At the vdW-DF3-opt2 level, awaruite (FeNi$_3$) shows a formation energy of -0.1 eV/atom.
At the DFT-PBEsol level, rutile GeO2 in P42/mnm shows a bulk elastic modulus of 229 GPa. In the lab, it shows a bulk modulus of 257.6 GPa (rutile structure, 298 K, adiabatic).
According to r²SCANh, CuAl2-type Zr$_2$Ni has a volume of 18 Å³/atom. Experiment gives Zr2Ni (I4/mcm) a volume of 18.32 Å³/atom (diffraction).
At the optB86b-vdW level, alpha-arsenic tritelluride shows a cell length a of 14.340 Å, a b of 4.064 Å, a c-axis lattice parameter of 9.868 Å and a β angle of 96.09 deg. In experiments on it, a = 14.4 Å (300 K, on the paper's own axes).
At the DFT-r2SCAN level, CsCeCdSe$_3$ in Cmcm, orthorhombic shows a cell length a of 4.427 Å, a b of 16.037 Å and a c-axis lattice parameter of 11.515 Å. As measured, CsCeCdSe3 (Cmcm) has a = 4.388, b = 15.758, c = 11.424 Å (153 K, diffraction, on the paper's own axes).
According to optB86b-vdW, ZrSeS in P3m1, trigonal has a calculated band gap E$_g$ of 0.5 eV. In experiments on ZrSeS (alloy, P-3m1), the band gap is 1.32 eV (optical absorption).
At the DFT-PBE level, spinel zinc chromite (remark: of the electrons alone, at long wavelengths) shows a refractive index of 2.46 and an optical anisotropy Δn of 0.000.
According to OFR2, Ru$_3$Sn$_7$ in Im$\bar{3}$m, cubic has a cell length a of 9.354 Å. When it is measured, a = 9.353 Å (293 K, diffraction).
According to vdW-DF-cx, niobium pentabromide in P$\bar{1}$, triclinic has a formation energy of -0.9 eV/atom. Experimentally, NbBr5 (phase not stated) has a formation enthalpy of -556.84 kJ/mol (298 K).
According to r²SCAN with independent particles and G0W0's gap, at long wavelengths, bismuth oxyselenide in I4/mmm, tetragonal (on the r2SCAN structure) has a refractive index of 3.19 and an optical anisotropy Δn of 0.328.
At the r²SCAN+rVV10, corrected for spin-orbit coupling level, OsAl$_2$ in I4/mmm, tetragonal shows a formation energy of -0.6 eV/atom.
According to OFR2, beta-iron(II) selenide in P4/nmm, tetragonal has a cell length a of 3.783 Å and a c-axis lattice parameter of 5.857 Å. Measurements on it find a = 3.762 Å (tetragonal).